According to PBE, CuAu-ordered InAlAs2 (+3% biaxial strain in the (001) plane) has a calculated widest band gap in the vicinity of the Fermi level of 0.399 eV and a calculated energy gap between occupied and unoccupied states of 0.399 eV.

According to r²SCAN, a P dopant on a C site (P(C)) in calcium dicarbide-II (space group C2/c, No. 15) (sublattice concentration 1/16) has a calculated widest band gap in the vicinity of the Fermi level of 1.725 eV and a calculated energy gap between occupied and unoccupied states of 0.000 eV.

According to HSE06, a Hf dopant on a Ti site (Hf(Ti)) in rutile titanium(IV) oxide (sublattice concentration 1/8) has a calculated widest band gap in the vicinity of the Fermi level of 3.394 eV and a calculated energy gap between occupied and unoccupied states of 3.394 eV. Experiment gives undoped TiO2 (P42/mnm) a band gap of 2.92 eV (polycrystal, 93% dense, diffuse reflectance).

At the HSE06@PBE level, a neutral Cd antisite on the Ca site (Cd(Ca)) in tetragonal CaCdO2 (space group P4/mmm, No. 123) (32-atom simulation cell) shows a calculated widest band gap in the vicinity of the Fermi level of 1.696 eV and a calculated energy gap between occupied and unoccupied states of 1.696 eV. Measurements on undoped Cd0.5Ca0.5O (alloy, Fm-3m) find an optical gap of 2.83 eV.

According to LDA+U, monoclinic sodium ferrite (space group C2/m, No. 12) has a calculated widest band gap in the vicinity of the Fermi level of 1.328 eV and a calculated energy gap between occupied and unoccupied states of 1.328 eV.

According to HSE06@PBE, a C dopant on a N site (C(N)) in aluminium nitride (6.25% C-doped) has a calculated widest band gap in the vicinity of the Fermi level of 3.668 eV, a calculated energy gap between occupied and unoccupied states of 1.349 eV, a cell spin magnetic moment of 1 Bohr magnetons and a largest atomic spin magnetic moment of 0.175 Bohr magnetons. As measured, undoped AlN (2H, P63mc) has a band gap of 6.2 eV (direct).

According to HSE06@PBE, an Al dopant on a Ga site (Al(Ga)) (site 1 of 4) in trigonal Ga4Se3S (space group P3m1, No. 156) (sublattice concentration 1/16) has a calculated widest band gap in the vicinity of the Fermi level of 1.688 eV and a calculated energy gap between occupied and unoccupied states of 1.688 eV.

At the PBE0@PBE level, Zr3Ge3N8 (space group R3) shows a calculated widest band gap in the vicinity of the Fermi level of 2.946 eV and a calculated energy gap between occupied and unoccupied states of 2.946 eV.